Computed values

Calculations on a 2D slab of HfZrSn2Se8 (+1.2% uniaxial strain in its plane, at right angles to a shortest lattice vector) with MACE-MPA-0 (machine-learned potential) (remark: without LO-TO splitting) yield a highest-frequency Γ mode without LO–TO splitting of 200 cm⁻¹.
With PBE+U, we obtain for Li2CrI6O18 [P3, no. 143] a unit-cell edge length a of 9.346 angstrom and a cell length c of 5.322 angstrom.
Calculations on WMo2TaTe8 [Pm, no. 6] (on the lattice of WMo2VTe8) with rev-vdW-DF2 yield a calculated bandgap energy of 0.00 eV.
Experiment gives TiO2 (P42/mnm) a volume of 10.41 Å³/atom (diffraction). With PET-MAD-S 1.6+D3(BJ) (machine-learned potential), we obtain for TiO2 [P3121] a V/N of 19.6 Å³/atom.
In the lab, Cd2SnO4 (Pbam) shows a volume of 12.51 Å³/atom (diffraction). Calculations on Cd2SnO4 [Fd-3m] with MACE-MPA-0 (machine-learned potential) yield a V/N of 14.4 Å³/atom.
Calculations on CdZnSeTe [R3m] (-1.2% biaxial strain in the (10-10) plane) with MACE-MPA-0 (machine-learned potential) yield a V/N of 29.7 Å³/atom.
Calculations on Zr2SiN4 [Pm, no. 6] with PET-OMAD-S (machine-learned potential) yield a V/N of 14.5 Å³/atom.
With MACE-MPA-0 (machine-learned potential), we obtain for TiNiTe4 [P2/m, no. 10] a ΔE_f of -0.40 eV/atom.
With PBE, we obtain for In3AlP2Sb2 [Amm2, no. 38] (on the lattice of Ga3AlP2Sb2) a calculated smallest direct gap of 0.308 eV.
With r2SCAN, we obtain for WVS2Se2 [P3m1] (remark: doubtful: it includes the strain energy of another functional's geometry) a ΔE_f of -0.80 eV/atom.
Calculations on SnSi3 [P3m1, no. 156] (+2.4% uniaxial strain along [1-100]) with r2SCAN yield a V/N of 23.8 Å³/atom.
Calculations on CsKCdSe2 [P-4m2, no. 115] with LDA (remark: without LO-TO splitting) yield a highest-frequency Γ mode without LO–TO splitting of 156 cm⁻¹.
With LDA, we obtain for Fe4Ni [Fmmm, no. 69] (-1.5% biaxial strain in the (001) plane, other dimensions held) a DOS near E_F (about ±0.2 eV) of 1.129 states/eV per atom, a spin polarization ratio near the Fermi energy of 9.64 %, a highest spin magnetic moment among all atomic sites of 1.957 μB, an E_strain of 9.026 meV per atom and an average in-plane stress (σ_xx + σ_yy)/2 (tensile > 0) of -9.485 GPa.
Calculations on Pb2InNbO6 (lead indium niobate) [Amm2, no. 38] with MACE-MPA-0 (machine-learned potential) yield a ΔE_f of -1.90 eV/atom.
Calculations on CuInO2 (copper indium oxide) [P63/mmc, no. 194] (on the lattice of CuGaO2) with PBEsol yield a static dielectric constant ε_0 of 8.5.
With PBE, we obtain for MgPb2Zn3S6 [P4/mmm, no. 123] (on the lattice of MgPb2Sn3S6) an average nearest-neighbor distance ⟨d_NN⟩ of 2.479 angstrom and a Zn-site bond length averaged over the 6 nearest neighbours of 2.891 angstrom.